Computed values

Compound & Space group & Functional & Remark & Formation energy per atom [eV per atom] & measured \\
\hline
HfZr3S4O4 & Cmmm & LDA & - & -2.76 & - \\
As2GaSb & #160 & PBEsol & - & 0.06 & - \\
HfO4Ti & #119 & PBEsol & doubtful: it includes the strain energy of another functional's geometry & -3.28 & HfO4Ti (orthorhombic alpha-PbO2 type, disordered, Pbcn): formation enthalpy -2034 kJ/mol, or -3.513 eV/atom (powder, 298 K, oxide-melt solution calorimetry with tabulated oxide enthalpies) \\
HgMg2S5Sn2 & #139 & SevenNet-0 (machine-learned potential) & - & -0.69 & - \\